DFT results

Compound & Symmetry & Theory & Result & expt. \\
\hline
Ba8ZnSn2 & C2/m & r²SCAN & density of states at the Fermi energy including spin-orbit interaction 0.37 per eV per atom & - \\
CsLiRuCl6 & P312 & r²SCAN+rVV10 & Ru atomic magnetic moment μ(Ru) 1.33 Bohr magnetons; Cl atomic magnetic moment μ(Cl) 0.05 Bohr magnetons & - \\
SrPtSn & P-62m & r²SCAN & average volume per atom 24.1 Å³/atom & SrPtSn (Pnma): volume = 23.97 Å³/atom (diffraction) \\
Eu3P3N7 & P2/c & r²SCAN & mean Bader charge on europium atoms 1.52 e; mean Bader charge on phosphorus atoms 3.57 e; mean Bader charge on nitrogen atoms -2.18 e & - \\
Zr2ON2 & P1 & r²SCAN & energy above the convex hull 6 meV/atom; cohesive energy per atom 7.16 eV per atom; ρ_calc 5.76 g cm⁻³ & - \\
CoFe3Sb2(PO4)6 & R3 & r²SCAN+U & B_0 56 GPa & - \\
Na2SnTeS4 & I-4 & r²SCAN+rVV10 & in-plane (ab) electron effective mass 0.51 m0; electron effective mass along [001] 2.1 m0 & - \\
Mg2RhPd & P4/mmm & r²SCAN & formation enthalpy -0.64 eV per atom & - \\
AgAuBr2Cl2 & C2/c & r²SCAN + SOC & SOC-corrected r2SCAN band gap 0.79 eV & - \\
Ca2Pt4Al3Ge & P-4m2 & r²SCAN & average volume per atom 18.6 Å³/atom & - \\
YIrGe & P-62m & r²SCAN & dip position in the reflection spectrum 540 nm; dip reflectivity R_dip 38 % & - \\
BaMg2In4Ga & R-3m & r²SCAN & hyperbolic bandwidth 0.00 eV; average imaginary part of the interband relative permittivity (800–2500 nm) 56 & - \\